Calculated properties

1. USn (space group I41/amd, #141): HSE06 (remark: doubtful: it relaxed to a cell whose proportions differ from the given one's by over 8%) electronic DOS in a window of about ±0.2 eV centered on the Fermi energy 0.620 states/eV per atom, electron spin polarization in an energy window around E_F 19.16 %, max. atomic spin moment m_s 2.765 Bohr magnetons
2. D019 Fe3Ga (space group P63/mmc), spins 120° order: HSE06 electronic DOS in a window of about ±0.2 eV centered on the Fermi energy 0.303 states/eV per atom, max. atomic spin moment m_s 2.811 Bohr magnetons [experiment: Fe3Ga (Fm-3m): ordered moment = 1.7 μB (for Fe)]
3. Ca2IrZnC (space group P4/mmm), at 5 GPa: PBEsol electronic DOS in a window of about ±0.2 eV centered on the Fermi energy 0.452 states/eV per atom
4. MnPtCoGe (space group F-43m, #216): PBEsol electronic DOS in a window of about ±0.2 eV centered on the Fermi energy 0.956 states/eV per atom, ⟨v_F⟩ 2.608 10⁵ m/s, electron spin polarization in an energy window around E_F -54.10 %, max. atomic spin moment m_s 3.559 Bohr magnetons
5. Ni2Nb2Si3Ge (space group P4mm, #99): AM05 electronic DOS in a window of about ±0.2 eV centered on the Fermi energy 0.627 states/eV per atom
6. ScFeC2 (space group Amm2, #38), biaxially strained by -0.8% in the (001) plane: PBEsol electronic DOS in a window of about ±0.2 eV centered on the Fermi energy 0.551 states/eV per atom, ⟨v_F⟩ 2.296 10⁵ m/s, electron spin polarization in an energy window around E_F -26.17 %, max. atomic spin moment m_s 0.788 Bohr magnetons, magnetocrystalline anisotropy energy (positive for an easy axis) 0.002 meV atom⁻¹, magnetocrystalline anisotropy energy density (positive for an easy axis) 0.030 MJ/m³
7. Ni5Cu (space group P4/mmm, #123): PBEsol+SOC electronic DOS in a window of about ±0.2 eV centered on the Fermi energy 1.545 states/eV per atom, max. atomic spin moment m_s 0.634 Bohr magnetons, largest single-atom μ_orb (magnitude) 0.047 Bohr magnetons
8. Mn2GeAl (space group P4/mmm): PBEsol+SOC electronic DOS in a window of about ±0.2 eV centered on the Fermi energy 1.070 states/eV per atom, max. atomic spin moment m_s 1.295 Bohr magnetons, largest single-atom μ_orb (magnitude) 0.029 Bohr magnetons
9. Sc5Sb4S (space group Immm, #71), [010] axis strained by -2.4%, remaining dimensions unchanged: r²SCAN electronic DOS in a window of about ±0.2 eV centered on the Fermi energy 0.254 states/eV per atom, strain energy per atom 8.159 meV atom⁻¹, uniaxial stress (tension positive) -4.624 GPa
10. NaCl-type GaTe: PBEsol electronic DOS in a window of about ±0.2 eV centered on the Fermi energy 0.376 states/eV per atom, ⟨v_F⟩ 12.08 10⁵ m/s
11. Ca3LaTe4 (space group Cmmm, #65), in the Ca3LaSe4 lattice: r2SCAN-L electronic DOS in a window of about ±0.2 eV centered on the Fermi energy 0.239 states/eV per atom
12. Pt3Cu5 (space group P4mm), on the lattice of Ni3Cu5: BLYP electronic DOS in a window of about ±0.2 eV centered on the Fermi energy 0.432 states/eV per atom